Calculations on a nanosheet of vanadium selenide VSe$_{2}$ (P-6m2, #187) (1-layer) with r2SCAN+D3(BJ) yield a largest spin moment on one atom of 1.113 μB.
Calculations on the (11-20) facet of sodium neodymium selenide NaNdSe$_{2}$ (R-3m, #166) (8.4 Å thick) with DFT (PBEsol) yield a largest spin moment on one atom of 3.117 μB.
With HSE12, we obtain for Sr2UCu2S5 (C2/m) a largest spin moment on one atom of 1.877 μB.
With r2SCAN+rVV10, we obtain for the manganese arsenide Mn$_{3}$As (P2$_{1}$/m, #11) a largest spin moment on one atom of 4.048 μB.
Calculations on Ge$_{Bi}$ in Bi$_{2}$S$_{3}$O$_{12}$ (C2/c, #15) (1 out of 4) with BEEF-vdW (remark: doubtful: differences from other cells or methods may come from unequal k-meshes, smearings or other settings) yield a largest spin moment on one atom of 0.350 μB.
Calculations on tetragonal perovskite MnKF$_{3}$ (I4/mcm, #140) with DD-RSH-CAM (remark: not the ground state) yield a largest spin moment on one atom of 4.727 μB. When MnKF3 (Pnma) is measured, the ordered moment is 4.8 μB (for Mn, 10 K, neutron powder diffraction).
With r2SCAN+rVV10, we obtain for the (010) surface of Ga2MnWO8 (Cmmm) (10.0 Å film) a largest spin moment on one atom of 2.649 μB.
With DFT (r2SCAN), we obtain for a neutral Cu interstitial in BaGeOsO6 (P312) (27-atom cell) (remark: doubtful: differences from other cells or methods may come from unequal k-meshes, smearings or other settings) a largest spin moment on one atom of 0.850 μB.
Calculations on the strontium vanadium oxide SrV$_{3}$O$_{7}$ (Pmmn, #59) with DFT (PBEsol) yield a largest spin moment on one atom of 0.736 μB.
Calculations on ordered VTa$_{0.5}$Nb$_{0.5}$O$_{4}$ (Immm, #71) with hybrid DFT (HSE06) yield a largest spin moment on one atom of 1.638 μB.
Calculations on B2 CoSc with r2SCAN+rVV10 (remark: doubtful: the moment doesn't fit the electron count, so bands are partly filled on this k-mesh) yield a largest spin moment on one atom of 1.021 μB.
Calculations on Mo$_{Hg}$ in cinnabar-type HgTe (1 out of 12) with SOGGA yield a largest spin moment on one atom of 1.486 μB.